DFT results

[GGA-PBEsol] SrAu4As2 (No. 166): formation energy = -0.3 eV/atom
[revTPSS] PtPdCr6N2 (No. 225): volume = 11 Å³/atom
[PET-OMat-S (machine-learned potential)] SnPt2Rh (No. 123), +1.2% uniaxial strain along [110] (remark: without LO-TO splitting): highest zone-center phonon = 184 cm-1
[GGA-PBEsol] ε-iron monosilicide (remark: without LO-TO splitting): highest zone-center phonon = 481 cm-1 [measured: highest zone-centre phonon 436 cm⁻¹ (cubic B20, Raman scattering)]